DFT results

Within r2SCAN, SnGeSe2 (C2/m, #12) is found to have an energy relative to the C2/m order of -2.317 meV/atom. Within AM05, InGaAl2P4 (R3m, #160) is found to have a formation energy of -0.40 eV per atom. Within mBEEF, rock-salt PuSb is found to have a volume of 29.9 Å³ per atom. Experimentally, it has a volume of 30.39 Å³/atom (diffraction). Within PET-OMat-S (machine-learned potential), Sc8Sn4TeSe3 (R-3m, #166) (remark: without LO-TO splitting) is found to have a highest zone-center phonon frequency of 244 cm⁻¹. Within PBEsol+DMFT, CaCo3CuB (P6/mmm, #191) (biaxially strained by +1.5% in the (0001) plane, cell otherwise fixed) is found to have a calculated band gap of 0.00 eV. Within r2SCAN, TiWB2 (Amm2) is found to have a formation energy of -0.82 eV per atom. Within SCAN+rVV10, FeSn2 (Fddd, #70) is found to have a density of states within about 0.4 eV of the Fermi level of 0.501 states/eV per atom, a spin polarisation near the Fermi level of -22.72 % and a largest spin moment on one atom of 2.615 μB. In the lab, FeSn2 (I4/mcm) shows an ordered moment of 1.7 μB (for Fe, 5 K, magnetic structure in MAGNDATA). MoTlOF2 (Imma, #74) (C2/m-type ordering) was studied in PET-OMat-S (machine-learned potential) (remark: doubtful: it relaxed to a cell whose proportions differ from the given one's by over 8%), where its transverse speed of sound in a polycrystal equals 2.283 km/s and its elastic Debye temperature equals 301.9 K.